Calculated properties

Bi2PbTl (P-6m2); DFT-r2SCAN; enthalpy of formation: 0.11 eV per atom
ZrSe2 (P-3m1); DFT-PBE; calculated VBM–CBM gap: 0.41 eV; vs experiment: band gap = 1.18 eV
IrXeF7 (P1); r2SCAN+D4 (remark: the magnetic order is undecided); total magnetic moment per atom: 0.22 μ_B/atom
Li3K4As7Te7O42 (P3); r2SCAN+rVV10; compression modulus: 55 GPa
ReMoC (P63mc); DFT-r2SCAN; atomic volume: 11.9 Å³ per atom
BeLiPO4 (I-4); DFT-r2SCAN; clamped-ion permittivity ε∞ computed with the r2SCAN functional: 2.49
MoMnRb2Br6 (P2/c); r2SCAN+U+rVV10; crystallographic density Dx: 4.19 g cm⁻³; ΔE vs. competing phases: 61 meV per atom
SrRuO3 (Imma); DFT-r2SCAN; atomic volume: 12.1 Å³ per atom; vs experiment: SrRuO3 (Pnma): volume = 12.08 Å³/atom (diffraction)